Computed values

* trigonal HfW2Se4Te2 (P3m1): r2SCAN+rVV10 density of states within about 0.2 eV of the Fermi level 0.354 states/eV per atom
* tetragonal WCr4 (I4/m): DFT-PBEsol density of states within about 0.2 eV of the Fermi level 0.700 states/eV per atom
* HfPdCuIn (F-43m): MS2 density of states within about 0.2 eV of the Fermi level 0.373 states/eV per atom, mean Fermi velocity 5.313 10⁵ m/s
* hexagonal ZnWN2 (P63mc), P = 5 GPa: DFT-PBEsol density of states within about 0.2 eV of the Fermi level 0.036 states/eV per atom
* rhombohedral Sc4AuCu2Zn (R-3m): r2SCAN+SOC density of states within about 0.2 eV of the Fermi level 0.663 states/eV per atom
* tetragonal Ti2MoNi (P4/mmm), lattice fixed to that of Ti2MoPd: DFT-PBEsol density of states within about 0.2 eV of the Fermi level 0.956 states/eV per atom, mean Fermi velocity 2.922 10⁵ m/s
* hexagonal Mo4GaGeC2 (P-6m2): DFT-PBEsol density of states within about 0.2 eV of the Fermi level 0.525 states/eV per atom
* tetragonal dicobalt boride (Co2B) (I4/mcm), (001) biaxial strain, ε = -1.2%: DFT-PBEsol density of states within about 0.2 eV of the Fermi level 0.995 states/eV per atom, spin polarisation near the Fermi level -48.97 %, largest spin moment on one atom 0.917 μB, magnetocrystalline anisotropy (positive for an easy axis) 0.009 meV/atom, magnetocrystalline anisotropy per volume (positive for an easy axis) 0.166 MJ/m³, orbital moment of the most magnetic element 0.032 μB [experiment: unstrained Co2B (tetragonal CuAl2-type, I4/mcm): ordered moment = 0.8 μB (for Co)]
* hexagonal Ir2Al3 (P63/mmc), P = 6 GPa: DFT (LDA) density of states within about 0.2 eV of the Fermi level 0.313 states/eV per atom
* rhombohedral Ni3InSnS2 (R-3m), (0001) biaxial strain, ε = +0.75%: DFT-r2SCAN density of states within about 0.2 eV of the Fermi level 0.449 states/eV per atom, energy relative to the unstrained cell 0.847 meV/atom, mean in-plane stress, positive in tension 1.085 GPa
* ScCoZn (Imma), +1% biaxial strain in the (100) plane: DFT-r2SCAN density of states within about 0.2 eV of the Fermi level 0.620 states/eV per atom, energy relative to the unstrained cell 1.659 meV/atom, mean in-plane stress, positive in tension 2.028 GPa
* rhombohedral MgSc4Ag2Zn (R-3m): vdW-DF2 density of states within about 0.2 eV of the Fermi level 1.344 states/eV per atom
* rhombohedral Ta5W2 (R-3m): DFT-HSE06 density of states within about 0.2 eV of the Fermi level 0.701 states/eV per atom
* tetragonal CaPd2SiP (I4mm), under uniaxial strain of +1% in the [100] direction: HSE03 density of states within about 0.2 eV of the Fermi level 0.339 states/eV per atom
* La2Fe2CoPtB4 (C222), +0.75% uniaxial strain along [001]: DFT-PBEsol density of states within about 0.2 eV of the Fermi level 0.495 states/eV per atom, energy relative to the unstrained cell 0.694 meV/atom, uniaxial stress, positive in tension 2.211 GPa
* tetragonal V5Zn2Al (I4/mmm): optB88-vdW density of states within about 0.2 eV of the Fermi level 0.925 states/eV per atom